DFT results

Crystal	Symmetry	System	Method	Remark	Maximum zone-center phonon frequency (no LO-TO splitting) [1/cm]	observed
CIN	R3m	pressurized to 2 GPa	r²SCAN+D3(BJ)	without LO-TO splitting	2223	CIN (R3m) at ambient pressure: highest zone-centre phonon = 2172 cm⁻¹ (78 K, Raman)
Mn2C	I4/mcm	constrained to the Mn2B lattice	r²SCAN	without LO-TO splitting	495	-
HgMn3S2Te2	R3m	-	PET-OMat-S (machine-learned potential)	not the ground state; without LO-TO splitting	297	-
GaS	R-3m	under +0.75% shear between [11-20] and [0001]	LDA	without LO-TO splitting	368	GaS (3R rhombohedral R-3m): highest zone-centre phonon = 362 cm⁻¹ (film, Raman)